First-principles data

* TiMoS$_{2}$Se$_{2}$ (space group P3m1): PBE+D3(BJ) V/N 19 Å3/atom
* Pb$_{3}$Si (space group P3m1): PBEsol V/N 37 Å3/atom
* 14H-SiC (space group P3m1), +1.6% uniaxial strain along [1-100]: r²SCAN V/N 10 Å3/atom; vs measured: unstrained SiC (P3m1): volume = 10.35 Å³/atom (diffraction)
* TaFeGe (space group P-62m), spins alternating (0001) planes: r2SCAN+rVV10 V/N 14 Å3/atom
* FeSe (space group P6$_{3}$/mmc), at 3 GPa: WC (remark: doubtful) V/N 15 Å3/atom; vs measured: FeSe (P4/nmm) at ambient pressure: volume = 19.68 Å³/atom (293 K, diffraction)
* Hf3TaNb2C6 (space group P-3m1): PET-MAD-S 1.6 (machine-learned potential) V/N 12 Å3/atom
* Nb$_{2}$MnSi$_{6}$ (space group C222), +1% biaxial strain in the (001) plane: MACE-MPA-0 (machine-learned potential) V/N 14 Å3/atom
* Cs3RbCl4 (space group Cmmm): PET-OMat-S (machine-learned potential) V/N 36 Å3/atom
* CdZnIn4O8 (space group F-43m), +1% biaxial strain in the (110) plane: MACE-MPA-0 (machine-learned potential) V/N 14 Å3/atom
* hexagonal Pd$_{2}$Si, -2.4% uniaxial strain along [1-100]: r²SCAN V/N 14 Å3/atom; vs measured: unstrained Pd2Si (P-62m): volume = 13.94 Å³/atom (diffraction)
* IrNiCu$_{2}$ (space group Pmm2): PBE V/N 12 Å3/atom
* Ni2AsSb (space group P-6m2), at 6 GPa: SevenNet-l3i5 (machine-learned potential) V/N 15 Å3/atom
* cubic BaTiO$_{3}$, +3% biaxial strain in the (001) plane: PBE V/N 14 Å3/atom; vs measured: unstrained BaTiO3 (Pm-3m): volume = 12.89 Å³/atom (diffraction)
* Al$_{3}$InP$_{4}$ (space group P$\bar{4}$3m), P-42m order: GFN1-xTB (tight binding) V/N 23 Å3/atom
* ZrMoTe$_{4}$ (space group Pmn2$_{1}$): PBE+D3(BJ) V/N 26 Å3/atom
* CsTlP$_{2}$S$_{6}$ (space group Imm2): PBEsol V/N 27 Å3/atom
* SiGe (space group Imm2), -1.5% biaxial strain in the (100) plane: GFN1-xTB (tight binding) V/N 23 Å3/atom
* In$_{3}$Ga$_{4}$P$_{7}$ (space group R3m), -3% biaxial strain in the (0001) plane: PBEsol V/N 21 Å3/atom
* SbSeS (space group C2/m): PBE+D3(BJ) V/N 24 Å3/atom
* ZrSi (space group Cmmm): PBE V/N 18 Å3/atom; vs measured: ZrSi (Cmcm): volume = 17.49 Å³/atom (diffraction)
* YSc$_{4}$N$_{5}$ (space group C2/m): r2SCAN+D3(BJ) V/N 12 Å3/atom
* Zn$_{4}$TeSe$_{3}$ (space group P$\bar{4}$3m): r2SCAN+D3(BJ) V/N 24 Å3/atom
* PbSrTi$_{2}$O$_{6}$ (space group P4mm), +1.5% uniaxial strain along [110]: PBEsol V/N 12 Å3/atom
* HfTiGe2 (space group P21/m): PBEsol+D3(BJ) V/N 16 Å3/atom